SevenNet-0 (machine-learned potential) run on CuAl (R-3m) finished: formation energy = -0.1 eV per atom; vs expt.: CuAl (η2, C2/m): formation enthalpy -39.9 kJ/mol
PBE+U run on TiCoMnO4 (Cmcm, no. 63) finished: formation energy = -2.4 eV per atom
r2SCAN+rVV10 run on PbSbS2Br (C2/m, no. 12) finished: formation energy = -0.7 eV per atom
PBEsol run on Co3GeSi2 (Cmmm, no. 65) finished: formation energy = -0.4 eV per atom
MACE-MPA-0 (machine-learned potential) run on SnNbZrBa3O9 (Amm2, no. 38) finished: formation energy = -2.9 eV per atom
SevenNet-0 (machine-learned potential) run on Nb3Sn (P63/mmc) finished: formation energy = -0.1 eV per atom; vs expt.: NbSn0.3333 (alloy, Pm-3n): formation enthalpy -21.59 kJ/mol (298 K, Knudsen effusion mass spectrometry at high temperature)
SevenNet-0 (machine-learned potential) run on In3PAs2 (Imm2) finished: formation energy = -0.2 eV per atom
AM05 run on SnMnLa2O6 (C2/m, no. 12) (remark: doubtful: it includes the strain energy of another functional's geometry) finished: formation energy = -2.5 eV per atom